First-principles data

crystal & space group & case & functional & remark & result & expt. \\
\hline
trigonal ordered MoS$_{0.5}$Se$_{0.5}$Te & P3m1 & - & HSE06 & - & calculated maximum gap around the Fermi energy 0.841 eV; calculated HOMO-LUMO energy gap ΔE$_{HL}$ 0.841 eV & - \\
C-type lutetia & - & neutral lutetium vacancy (site 2 of 2), 40-atom host supercell & HSE06 & - & calculated maximum gap around the Fermi energy 4.823 eV; calculated HOMO-LUMO energy gap ΔE$_{HL}$ 0.118 eV; net spin magnetic moment per cell 3 Bohr magnetons; largest single-site spin moment (m$_{max}$) 0.358 Bohr magnetons & undoped Lu2O3 (Ia-3): band gap 5.5 eV (optical edge) \\
SnGeHf$_{2}$O$_{6}$ & - & two-dimensional (2D) nanosheet & LDA & doubtful & electron affinity χ 3.1 eV & - \\
TaNbC$_{2}$ (tantalum niobium carbide) & P$\bar{6}$m2 & - & GGA-PBE & - & elastic stiffness coefficient c$_{13}$ 129.7 GPa; elastic stiffness coefficient c$_{33}$ 718.7 GPa; elastic stiffness coefficient c$_{44}$ 59.55 GPa & - \\
aluminium chloride & - & two-dimensional (2D) nanosheet & LDA & - & valence band maximum below the vacuum level 8.0 eV & - \\
2H-molybdenum ditelluride & - & - & LDA & - & orientationally averaged effective hole mass (harmonic average) 1.505 mₑ & - \\
MgZn4S5 & R3m & - & GGA-PBE & - & atomic volume 21 Å3/atom & - \\
Ge$_{3}$SiO$_{8}$ & C2/m & neutral germanium vacancy (site 1 of 2), 48-site supercell, all Δμ = 0 relative to the elemental phases & r²SCAN & - & ΔE$_{f}$ 12.0 eV & - \\
hawleyite (cadmium sulphide) & - & - & LDA & - & atomic volume 24 Å3/atom & volume 24.81 Å³/atom (diffraction) \\
SrHfSb$_{2}$ (strontium hafnium antimonide) & R$\bar{3}$m & neutral hafnium vacancy, 28-site supercell, all Δμ = 0 relative to the elemental phases & r2SCAN+rVV10 & doubtful: it includes the strain energy of another functional's geometry & ΔE$_{f}$ 3.7 eV & - \\
BiSbTe$_{3}$ & R3m & two-dimensional (2D) nanosheet, 3 monolayers & PBE+D3(BJ) & - & average electron effective mass 0.09 mₑ & - \\
intermetallic ZnBi & Pbca & - & GGA-PBE & - & atomic volume 28 Å3/atom & ZnBi (P63mc): volume 33.44 Å³/atom (diffraction) \\